Calculated properties

| Formula | Symmetry | Theory | Result | measured |
|---|---|---|---|---|
| Hf3Zr2As2 | C2/m | r2SCAN meta-GGA | R(450 nm) 47 %; R(550 nm) 50 %; R(633 nm) 53 %; R(650 nm) 53 % | - |
| SrAg2RhF8 | P2/m | r2SCAN meta-GGA | mean Bader effective charge QB of Ag 0.97 e; mean Bader effective charge QB of Sr 1.74 e; mean Bader effective charge QB of Rh 1.80 e; mean Bader effective charge QB of F -0.69 e | - |
| Cs2MgNp2S6 | C2/m | r2SCAN+rVV10 | conduction-band density-of-states effective mass 9.0 mₑ; CB effective density of states at 300 K 6.7e+20 per cm³; energy offset of the next same-spin conduction band 0.04 eV; effective mass of holes 23 mₑ; DOS effective mass m*_DOS (holes) 16 mₑ; valence-band effective DOS at 300 K 1.5e+21 per cm³ | - |
| Cl5K2SnTl | Cmc2_1 | r2SCAN+rVV10 | atomic volume 29.1 Å³ per atom | - |
| RbAuCl4 | C2/c | HSE06 hybrid DFT | computed minimum direct band gap 3.19 eV; computed fundamental gap including spin–orbit effects 3.15 eV; computed smallest direct gap including spin–orbit coupling (SOC) 3.15 eV | optical gap 2.37 eV (layered ABX4 type, monoclinic, powder absorption spectroscopy) |
| Br9Rb3Sb2 | P-3m1 | r2SCAN+rVV10 | mean Bader effective charge QB of Rb 0.89 e; mean Bader effective charge QB of Sb 1.40 e; mean Bader effective charge QB of Br -0.61 e | - |
| LiTlTe2 | I-42d | r2SCAN+rVV10 | conduction-band density-of-states effective mass 0.21 mₑ; CB effective density of states at 300 K 2.5e+18 per cm³; energy of the next conduction band above the lowest one 0.53 eV; effective mass of holes 0.69 mₑ; DOS effective mass m*_DOS (holes) 1.2 mₑ; valence-band effective DOS at 300 K 3.2e+19 per cm³ | - |
| CaLaPtSi3 | Fmmm | r2SCAN meta-GGA | wavelength of the reflectance dip 720 nm; R_min at the reflectivity dip 43 % | - |
| Ca3Te2 | R-3m | r2SCAN+rVV10 | occupation n_5s per Te atom 1.9; Te 5s-band center vs. EF (occupied states) -12.03 eV; occupation n_5p per Te atom 5.4; Te 5p-band center vs. EF (occupied states) -3.62 eV | - |
| CoCu2Ni2 | P-3m1 | r2SCAN meta-GGA | atomic volume 10.9 Å³ per atom | - |
| Ca2Ga3Ir2Sn | Cm | r2SCAN meta-GGA | interband imaginary permittivity ε″ at 3 eV 9.9; interband imaginary permittivity ε″ at 5 eV 6.2 | - |
| GeHgSe4Sr | Ama2 | HSE06 hybrid DFT | computed band-gap energy 1.98 eV | band gap 2.42 eV (powder) |